{"formula": "SrSi2", "sg": "P63/mmc", "measured": "SrSi2 (I41/amd): formation enthalpy -120.9 kJ/mol (298 K, Knudsen effusion mass spectrometry and weight loss)", "xc": "DFT-LDA", "formation enthalpy [eV atom⁻¹]": -0.4}
{"formula": "PbSnS2", "sg": "R-3m", "xc": "HSE06 hybrid DFT", "formation enthalpy [eV atom⁻¹]": -0.5}
{"formula": "PdAu5", "sg": "Cmmm", "xc": "r2SCAN meta-GGA", "formation enthalpy [eV atom⁻¹]": -0.1}
{"formula": "BaMgS2O8", "sg": "R-3", "xc": "HSE06 hybrid DFT", "remark": "doubtful: it includes the strain energy of another functional's geometry", "formation enthalpy [eV atom⁻¹]": -2.2}